First-principles data

## LiLu3Au2In3 (P-62m)
r²SCAN results
V/N: 21 A^3/atom

## Pt2PdSi (Imma)
r²SCAN results
net spin moment: 0.0 μB per atom

## Co2V3O10 (C2/m)
r²SCAN results
largest atom-resolved magnetic moment: 0.48 Bohr magnetons

## CBr3F (Pnma)
r²SCAN+D4 results
V/N: 26 A^3/atom

## AlSiSe3 (P-31m)
r²SCAN+rVV10 results
mass density: 4.25 g/cc
formation energy ΔEcp relative to the most competing phases: -1 meV atom⁻¹
cohesive energy Ec: 4.06 eV/atom

## CdMnWI7 (C2)
r²SCAN+U+rVV10 results
largest atom-resolved magnetic moment: 4.60 Bohr magnetons
saturation magnetic polarisation Js: 0.00 T
E(lowest non-FM order) − E(FM): -82.9 meV per magnetic atom

## ZnTh2HfP2N8 (C2)
PBEsol results
mass density: 8.36 g/cc

## LuFe2O4 (P1)
r²SCAN+U results
V/N: 12 A^3/atom
experiment: LuFe2O4 (R-3m): volume 12.34 Å³/atom (diffraction)